Calculations on Fe4N (tetrairon nitride) [P-43m, cubic] with DFT-LDA yield a net magnetic moment of 1.50 μB/atom. In the lab, Fe4N (cubic, Pm-3m) shows a saturation moment per atom of 1.78 μB (low temperature).
With DFT (PBE), we obtain for Sr2RuO2S2 [I4/mmm, tetragonal] a net magnetic moment of 0.27 μB/atom.
With r2SCAN meta-GGA, we obtain for Ba2FeTaO6 (barium iron tantalate) [P4/mmm, tetragonal] a net magnetic moment of 0.47 μB/atom.
With DFT (PBEsol), we obtain for InCrV2O8 [C2/m, monoclinic] (-3% biaxial strain in the (001) plane) a net magnetic moment of 0.25 μB/atom.
With r2SCAN meta-GGA, we obtain for LiNi6Ag2F18 [P321] a net magnetic moment of 0.11 μB/atom.
With DFT (PBE), we obtain for HfNiP [Pnma, orthorhombic] a net magnetic moment of 0.00 μB/atom.
With revPBE, we obtain for HfWTi2O8 [C222] a net magnetic moment of 0.15 μB/atom.
With HSE06 hybrid DFT, we obtain for SbFeO2F2 [C2/c, monoclinic] a net magnetic moment of 0.00 μB/atom.
Calculations on Cd3MnTe4 [Pmm2, orthorhombic] (+1.5% biaxial strain in the (001) plane) with DFT (PBEsol) yield a net magnetic moment of 0.00 μB/atom.
With PBE+U, we obtain for K2InMnF6 [Fm-3m, cubic] a net magnetic moment of 0.44 μB/atom.
With DFT (PBE), we obtain for CuMnAs [Pmm2, orthorhombic] (+1% biaxial strain in the (001) plane, other dimensions held) a net magnetic moment of 0.97 μB/atom.
With DFT (PBEsol), we obtain for hexagonal gadolinium oxide [P-3m1, trigonal] (-3% uniaxial strain along [11-20]) a net magnetic moment of 2.80 μB/atom.
With r2SCAN meta-GGA, we obtain for TiBiSc2O6 [R3] (on the lattice of TiBiFe2O6) a net magnetic moment of 0.10 μB/atom.
With PBEsol+U, we obtain for H4FeO2Cl2 [C2/m, monoclinic] (+1.5% biaxial strain in the (010) plane) a net magnetic moment of 0.44 μB/atom. In the lab, unstrained H4FeO2Cl2 (C2/m) shows a saturation moment per atom of 0.4722 μB (in a saturating field, 4 K, static-field magnetization).
Calculations on FeV2C2 [Pnnm, orthorhombic] with DFT (PBE) yield a net magnetic moment of 0.19 μB/atom.
Calculations on Na2VFeO4 [C2, monoclinic] with PBE+U yield a net magnetic moment of 0.88 μB/atom.